First-principles data

With EAM (force field), we obtain for trigonal Cu₅Mo₂Ti₃ (No. 156) (pressure: 10 GPa) a cell volume per atom of 14 Å³/atom.

Calculations on cubic TaPb₂ScS₆ (No. 225) with MACE-MPA-0 (machine-learned potential) yield a cell volume per atom of 23 Å³/atom.

As measured, GaAs (F-43m) has a volume of 22.59 Å³/atom (diffraction). Calculations on wurtzite gallium arsenide with GFN1-xTB (tight binding) yield a cell volume per atom of 24 Å³/atom.

Calculations on ZnSn4S5 (I4/mmm) with SevenNet-l3i5 (machine-learned potential) yield a cell volume per atom of 25 Å³/atom.

Calculations on InGa (Aem2) with revPBE yield a cell volume per atom of 26 Å³/atom.

With PET-OMAD-S (machine-learned potential), we obtain for trigonal ordered Si₀.₁₂₅Ge₀.₈₇₅ (No. 156) a cell volume per atom of 22 Å³/atom.

With PBEsol, we obtain for tetragonal VTaSe₅ (No. 107) (pressure: 4 GPa) a cell volume per atom of 33 Å³/atom.

Experiment gives TiFeO3 (R-3) a volume of 10.53 Å³/atom (diffraction). Calculations on perovskite TiFeO3 (Pnma) with SevenNet-l3i5 (machine-learned potential) (remark: not the ground state) yield a cell volume per atom of 10 Å³/atom.